Compound; Space group; System; Functional; Remark; Result; measured
trigonal MnTiAsP; P3m1, #156; -; MACE-MPA-0 (machine-learned potential); -; "modulus of rigidity (Hill average) 54.28 GPa; E_Hill 126.2 GPa; elastic stiffness c11 99.58 GPa; elastic stiffness c12 15.13 GPa; elastic stiffness c13 60.89 GPa; elastic stiffness c33 132.5 GPa"; -
tetragonal barium titanium tantalum oxide (Ba2TiTaO6); P4/mmm, #123; -; PET-OMat-S (machine-learned potential); -; "modulus of rigidity (Hill average) 96.58 GPa; E_Hill 240.7 GPa; elastic stiffness c11 309.8 GPa; elastic stiffness c12 95.97 GPa; elastic stiffness c13 89.73 GPa; elastic stiffness c33 257.0 GPa"; -
Sr2NiVO6; P4/mmm; -; PET-OMat-S (machine-learned potential); -; "modulus of rigidity (Hill average) 80.23 GPa; E_Hill 199.6 GPa; elastic stiffness c11 261.9 GPa; elastic stiffness c12 77.27 GPa; elastic stiffness c13 79.41 GPa; elastic stiffness c33 187.2 GPa"; -
trigonal Se; P3121; -; PET-OMat-S+D3(BJ) (machine-learned potential); -; "modulus of rigidity (Hill average) 14.79 GPa; E_Hill 37.08 GPa; elastic stiffness c11 34.61 GPa; elastic stiffness c12 10.23 GPa; elastic stiffness c13 22.34 GPa; elastic stiffness c33 70.62 GPa"; shear modulus = 9.2 GPa (trigonal, isotropic value for single-crystal data), Young's modulus = 24 GPa, C11 = 18.7 GPa (hexagonal, single crystal, 300 K), C12 = 7.1 GPa (hexagonal, single crystal, 300 K), C13 = 20.2 GPa (at room temperature, on a single crystal), C33 = 74.1 GPa
trigonal TiSiO4 (titanium orthosilicate); P-3m1, #164; -; MACE-MPA-0 (machine-learned potential); -; "modulus of rigidity (Hill average) 27.17 GPa; E_Hill 75.32 GPa; elastic stiffness c11 141.2 GPa; elastic stiffness c12 82.81 GPa; elastic stiffness c13 86.21 GPa; elastic stiffness c33 218.9 GPa"; -
tetragonal Cr-Fe-Zn-Ga compound CrFeZnGa; P4mm, #99; -; SevenNet-0 (machine-learned potential); -; "modulus of rigidity (Hill average) 44.05 GPa; E_Hill 118.5 GPa; elastic stiffness c11 162.4 GPa; elastic stiffness c12 125.6 GPa; elastic stiffness c13 106.4 GPa; elastic stiffness c33 150.1 GPa"; -
rhombohedral indium aluminum nitride (InAlN2); R-3m, #166; lattice fixed to that of ScAlN2; PET-OMat-S (machine-learned potential); -; "modulus of rigidity (Hill average) 153.2 GPa; E_Hill 386.6 GPa; elastic stiffness c11 473.9 GPa; elastic stiffness c12 188.1 GPa; elastic stiffness c13 132.6 GPa; elastic stiffness c33 584.7 GPa"; -
tetragonal NaAg2AsS4; I-42m, #121; -; SevenNet-l3i5 (machine-learned potential); -; "modulus of rigidity (Hill average) 8.86 GPa; E_Hill 24.52 GPa; elastic stiffness c11 50.85 GPa; elastic stiffness c12 35.21 GPa; elastic stiffness c13 32.36 GPa; elastic stiffness c33 33.65 GPa"; -
trigonal Zn6S4SeTe; P3m1, #156; -; Stillinger-Weber (force field); -; "modulus of rigidity (Hill average) 35.28 GPa; E_Hill 94.66 GPa; elastic stiffness c11 167.0 GPa; elastic stiffness c12 84.81 GPa; elastic stiffness c13 67.20 GPa; elastic stiffness c33 134.0 GPa"; -
cubic Li3As (trilithium arsenide); Fm-3m, #225; -; GGA-PBE; -; "modulus of rigidity (Hill average) 31.70 GPa; E_Hill 75.08 GPa; elastic stiffness c11 57.38 GPa; elastic stiffness c12 30.76 GPa; elastic stiffness c44 55.93 GPa"; -
CsCl-type TiZn; -; -; GGA-PBEsol; doubtful; "modulus of rigidity (Hill average) 57.49 GPa; E_Hill 150.2 GPa; elastic stiffness c11 157.0 GPa; polycrystalline Poisson's ratio ν (Hill average) 0.306"; -
trigonal Hf2TiCN2; P3m1, #156; -; PET-OMAD-S (machine-learned potential); -; "modulus of rigidity (Hill average) 168.2 GPa; E_Hill 410.1 GPa; elastic stiffness c11 453.4 GPa; elastic stiffness c12 125.0 GPa; elastic stiffness c13 150.6 GPa; elastic stiffness c33 430.2 GPa"; -
monoclinic Al2NbSbO8; Cm, #8; -; MACE-MPA-0 (machine-learned potential); -; "modulus of rigidity (Hill average) 72.80 GPa; E_Hill 190.4 GPa; polycrystalline Poisson's ratio ν (Hill average) 0.307; longitudinal wave speed cL in a polycrystal 7.638 km/s; vt (polycrystal) 4.027 km/s; Debye temperature from elastic constants 581.9 K"; -
tetragonal Ti-Mn-Fe compound Ti2MnFe; P4/mmm, #123; -; SevenNet-l3i5 (machine-learned potential); -; "modulus of rigidity (Hill average) 52.08 GPa; E_Hill 145.1 GPa; elastic stiffness c11 331.9 GPa; elastic stiffness c12 169.4 GPa; elastic stiffness c13 172.1 GPa; elastic stiffness c33 350.3 GPa"; -
tetragonal tungsten rhenium oxide (WReO6); P4/mmm, #123; -; PET-OMAD-S (machine-learned potential); -; "modulus of rigidity (Hill average) 127.6 GPa; E_Hill 325.5 GPa; elastic stiffness c11 633.1 GPa; elastic stiffness c12 47.09 GPa; elastic stiffness c13 46.44 GPa; elastic stiffness c33 628.4 GPa"; -
cubic Mo-Co compound MoCo2; Fd-3m, #227; -; EAM (force field); -; "modulus of rigidity (Hill average) 70.10 GPa; E_Hill 185.7 GPa; elastic stiffness c11 247.9 GPa; elastic stiffness c12 140.2 GPa; elastic stiffness c44 83.63 GPa; polycrystalline Poisson's ratio ν (Hill average) 0.324"; -
trigonal Au-Ag-Sn compound Au5AgSn6; P-3m1, #164; -; SevenNet-0 (machine-learned potential); -; "modulus of rigidity (Hill average) 7.08 GPa; E_Hill 20.52 GPa; elastic stiffness c11 71.36 GPa; elastic stiffness c12 65.19 GPa; elastic stiffness c13 60.76 GPa; elastic stiffness c33 91.15 GPa"; -
trigonal tantalum niobium nitride (TaNbN2); P3m1, #156; -; PET-OMAD-S (machine-learned potential); -; "modulus of rigidity (Hill average) 42.78 GPa; E_Hill 121.4 GPa; elastic stiffness c11 264.9 GPa; elastic stiffness c12 209.2 GPa; elastic stiffness c13 230.2 GPa; elastic stiffness c33 509.6 GPa"; -
rhombohedral ruthenium manganese sulfide (RuMn3S8); R-3, #148; -; PET-OMat-S (machine-learned potential); -; "modulus of rigidity (Hill average) 138.4 GPa; E_Hill 341.6 GPa; elastic stiffness c11 388.2 GPa; elastic stiffness c12 105.5 GPa; elastic stiffness c13 143.0 GPa; elastic stiffness c33 366.6 GPa"; -
monoclinic magnesium iron boride (Mg2FeB6); C2/m, #12; -; MACE-MPA-0 (machine-learned potential); -; "modulus of rigidity (Hill average) 118.9 GPa; E_Hill 294.6 GPa; polycrystalline Poisson's ratio ν (Hill average) 0.239; longitudinal wave speed cL in a polycrystal 9.888 km/s; vt (polycrystal) 5.792 km/s; Debye temperature from elastic constants 925.6 K"; -
GaN (gallium(III) nitride); -; -; PW91; -; "modulus of rigidity (Hill average) 99.60 GPa; E_Hill 253.5 GPa; elastic stiffness c11 330.9 GPa; elastic stiffness c12 130.8 GPa; elastic stiffness c13 96.92 GPa; elastic stiffness c33 361.0 GPa"; shear modulus = 121 GPa (hexagonal, Voigt average of measured single-crystal stiffnesses), Young's modulus = 295 GPa (nanoindentation), C11 = 374 GPa (wurtzite), C12 = 141 GPa (wurtzite, 300 K), C13 = 106 GPa (wurtzite), C33 = 398 GPa (single crystal, 300 K)
rhombohedral CsGeCl3 (caesium germanium chloride); R3m, #160; -; DFT-LDA; -; "modulus of rigidity (Hill average) 15.24 GPa; E_Hill 36.94 GPa; elastic stiffness c11 43.15 GPa; elastic stiffness c12 10.63 GPa; elastic stiffness c13 13.46 GPa"; -
Zn3S2Te; P3m1; -; GGA-PBEsol; -; "modulus of rigidity (Hill average) 29.67 GPa; E_Hill 77.39 GPa; elastic stiffness c11 112.1 GPa; elastic stiffness c12 43.78 GPa; elastic stiffness c13 39.38 GPa"; -
cubic ruthenium silicide (RuSi2); Fm-3m, #225; lattice fixed to that of CoSi2; PET-OMat-S (machine-learned potential); -; "modulus of rigidity (Hill average) 21.00 GPa; E_Hill 61.78 GPa; elastic stiffness c11 378.1 GPa; elastic stiffness c12 348.6 GPa; elastic stiffness c44 26.63 GPa"; -
monoclinic Ta-Mo-Ru-Co compound TaMoRu3Co3; Pm, #6; -; SevenNet-l3i5 (machine-learned potential); -; "modulus of rigidity (Hill average) 42.04 GPa; E_Hill 119.4 GPa"; -
diamond cubic Si; Fd-3m; -; r²SCAN; -; "modulus of rigidity (Hill average) 69.39 GPa; E_Hill 168.2 GPa; elastic stiffness c11 168.5 GPa; elastic stiffness c12 61.46 GPa; elastic stiffness c44 82.56 GPa"; shear modulus = 64.5 GPa, Young's modulus = 165 GPa, C11 = 165.7 GPa (single crystal, 293 K, ultrasonic), C12 = 65 GPa (298 K), C44 = 79 GPa (298 K)
Pd (palladium); -; -; CHGNet 0.3.0 (machine-learned potential); -; "modulus of rigidity (Hill average) 30.60 GPa; E_Hill 86.33 GPa; elastic stiffness c11 182.9 GPa; elastic stiffness c12 150.3 GPa; elastic stiffness c44 46.56 GPa; polycrystalline Poisson's ratio ν (Hill average) 0.411"; shear modulus = 48.3 GPa, Young's modulus = 121 GPa (fcc, 293 K, dynamic), C11 = 226.1 GPa (single crystal, 300 K), C12 = 176 GPa (fcc, 298 K), C44 = 72 GPa (single crystal), Poisson's ratio = 0.3893 (298 K, quasi-isotropic)
tetragonal TaW4GeSi9; I4mm, #107; -; PET-OMAD-S (machine-learned potential); -; "modulus of rigidity (Hill average) 154.8 GPa; E_Hill 370.4 GPa; elastic stiffness c11 357.5 GPa; elastic stiffness c12 126.6 GPa; elastic stiffness c13 101.1 GPa; elastic stiffness c33 465.0 GPa"; -
B1 barium monoselenide; -; -; rSCAN; -; "modulus of rigidity (Hill average) 23.17 GPa; E_Hill 57.92 GPa; elastic stiffness c11 88.53 GPa; elastic stiffness c12 13.58 GPa; elastic stiffness c44 16.62 GPa"; -
cubic RbAu (rubidium auride); Pm-3m, #221; lattice fixed to that of CsAu; r²SCAN; -; "modulus of rigidity (Hill average) 6.16 GPa; E_Hill 14.68 GPa; elastic stiffness c11 18.27 GPa; elastic stiffness c12 2.77 GPa; elastic stiffness c44 5.27 GPa"; -
tetragonal cadmium zinc fluoride (CdZnF4); I41/a, #88; -; PET-OMat-S (machine-learned potential); -; "modulus of rigidity (Hill average) 14.28 GPa; E_Hill 40.25 GPa; elastic stiffness c11 123.3 GPa; elastic stiffness c12 65.81 GPa; elastic stiffness c13 48.65 GPa; elastic stiffness c33 99.46 GPa"; -
α-tin(II) sulfide; -; -; rVV10; -; "modulus of rigidity (Hill average) 17.85 GPa; E_Hill 45.01 GPa; polycrystalline Poisson's ratio ν (Hill average) 0.261"; shear modulus = 14.5 GPa (ultrasonic pulse echo), Young's modulus = 39.6 GPa (ultrasonic pulse echo), Poisson's ratio = 0.251 (polycrystal, 97% dense, ultrasonic longitudinal and transverse speeds)